Volume: calculated and measured

### Dy7Co4InGe12 (P4/m)
| source | value | notes |
|---|---|---|
| DFT-PBE | 18.87 Å³/atom | calculated |
| DFT-r2SCAN | 18.47 Å³/atom | calculated |
| measured | 18.66 Å³/atom | 293 K, diffraction |

### C7H7Br (P21)
| source | value | notes |
|---|---|---|
| r2SCAN+rVV10 | 10.4 Å³/atom | calculated |
| measured | 11.23 Å³/atom | 150 K, diffraction |

### PrMn2O5 (Pbam)
| source | value | notes |
|---|---|---|
| DFT-HSE06 | 11.68 Å³/atom | calculated |
| r2SCAN+U | 11.82 Å³/atom | calculated |
| measured | 11.60 Å³/atom | diffraction |

### C7H4ONBr (P21)
| source | value | notes |
|---|---|---|
| PET-MAD-S 1.6+D3(BJ) (machine-learned potential) | 11.62 Å³/atom | calculated |
| r2SCAN+D3(BJ) | 11.46 Å³/atom | calculated |
| r2SCAN+D3(BJ)-ATM | 11.6 Å³/atom | calculated |
| measured | 11.71 Å³/atom | 100 K, diffraction |

### NH4BC4N4 (I41/a)
| source | value | notes |
|---|---|---|
| r2SCAN+rVV10 | 12.42 Å³/atom | calculated |
| measured | 13.39 Å³/atom | 293 K, diffraction |

### low-temperature tetragonal Pr2NiO4
| source | value | notes |
|---|---|---|
| PBE+U | 13.64 Å³/atom | calculated |
| r2SCAN+U | 13.39 Å³/atom | calculated |
| measured | 13.10 Å³/atom | diffraction |

### hexagonal BaTiS3 (P63/mmc)
| source | value | notes |
|---|---|---|
| DFT-PBE | 23.3 Å³/atom | calculated |
| DFT (LDA) | 21.32 Å³/atom | calculated |
| DFT-PBEsol | 21.98 Å³/atom | calculated |
| measured | 22.92 Å³/atom | diffraction |

### K2MnCl6 (Fm-3m)
| source | value | notes |
|---|---|---|
| DFT-r2SCAN | 25.32 Å³/atom | calculated |
| DFT-PBE | 27 Å³/atom | calculated |
| DFT-PBEsol | 24.46 Å³/atom | calculated |
| measured | 24.92 Å³/atom | diffraction |

### Ba5Ru2O10 (P63/mmc)
| source | value | notes |
|---|---|---|
| DFT-r2SCAN | 16.24 Å³/atom | calculated |
| measured | 16.32 Å³/atom | 293 K, diffraction |

### AgCrSe2 (R3m)
| source | value | notes |
|---|---|---|
| DFT-PBE | 21.43 Å³/atom | calculated |
| DFT (LDA) | 19.74 Å³/atom | calculated |
| DFT-r2SCAN | 21.19 Å³/atom | calculated |
| measured | 20.66 Å³/atom | 4 K, diffraction |
| measured | 20.74 Å³/atom | 300 K, diffraction |

### C5H9Cl2N3 (P21/c)
| source | value | notes |
|---|---|---|
| r2SCAN+rVV10 | 10.09 Å³/atom | calculated |
| measured | 10.66 Å³/atom | 296 K, diffraction |
| measured | 10.50 Å³/atom | 296 K, diffraction |

### MgCrO4·5H2O (P-1)
| source | value | notes |
|---|---|---|
| r2SCAN+rVV10 | 8.78 Å³/atom | calculated |
| measured | 9.14 Å³/atom | 296 K, diffraction |